C12H12Cl2CuN4O10 (P-1): theory against experiment

Volume: calculated: r²SCAN+rVV10 10.31 Å³/atom | expt.: 11.15 Å³/atom (293 K, diffraction)